Calculations on C8H4N2S2 (P21/c) with rVV10 yield a directional harmonic mean hole mass ⟨1/m_h*⟩⁻¹ of 2.482 m0.

With MACE-MPA-0 (machine-learned potential), we obtain for the Ru-Ni-Al compound RuNi2Al3 (#164) a bulk modulus B of 177 GPa.

With rev-vdW-DF2, we obtain for PbSiC2 (#160) a cell volume per atom of 14.9 Å³/atom.

Calculations on BaPtO3 (barium platinate) (#194) with PBEsol+U (remark: doubtful) yield a directional harmonic mean hole mass ⟨1/m_h*⟩⁻¹ of 1.893 m0.

Calculations on zirconium platinum selenide (ZrPt2Se6) (#12) ((001) biaxial strain, ε_∥ = +2.4%, ε_⊥ = 0) with r²SCAN+D3(BJ) yield a directional harmonic mean hole mass ⟨1/m_h*⟩⁻¹ of 0.724 m0, an elastic strain energy of 8.444 meV/atom and a mean in-plane stress σ_∥ (positive = tensile) of 2.408 GPa.

With SCAN, we obtain for Ga3Al3Sb2PAs3 (Cm) (+3% uniaxial strain along [100], other dimensions held) (remark: doubtful) an effective mass of electrons of 0.20 m0.

With r²SCAN, we obtain for titanium tantalum niobium carbide (Ti2Ta2Nb2C3) (#12) (-0.75% (001) biaxial strain) an a-axis length of 10.82 angstrom, a unit-cell parameter b of 3.107 angstrom, a unit-cell edge length c of 7.576 angstrom, a mass per unit volume of 9.234 g/cm^3, a nearest-neighbor distance averaged over all atoms of 2.146 angstrom and a minimum distance from Ta to its nearest neighbors of 2.170 angstrom.

With HSE12, we obtain for the Nb-Ir-Co compound NbIrCo (#194) an elastic stiffness c33 of 564.9 GPa, an elastic stiffness c44 of 135.1 GPa, a ν (Hill average) of 0.287, a longitudinal sound velocity v_l (polycrystalline) of 6.027 km s⁻¹, an isotropic aggregate V_S of 3.292 km s⁻¹ and a Debye temperature derived from elastic moduli of 459.0 K.

With PET-MAD-S 1.6 (machine-learned potential), we obtain for Na2HgSnS2Te2 (Fmm2) (remark: without LO-TO splitting) a highest-frequency Γ mode without LO–TO splitting of 311 1/cm.

Calculations on SnC (P3m1) with WC yield a theoretical band gap of 0.83 eV.

Calculations on ferroelectric lithium metatantalate (#161) (+1% uniaxial strain parallel to [1-100]) with r²SCAN0 yield a theoretical direct band gap of 6.392 eV. As measured, unstrained LiTaO3 (R3c) has a smallest direct gap of 4.9 eV (298 K).

With GGA-PBEsol, we obtain for EuGaGe (P63/mmc) a cell volume per atom of 21.8 Å³/atom. Measurements on EuGaGe (P63/mmc) find a volume of 23.68 Å³/atom (292 K, diffraction).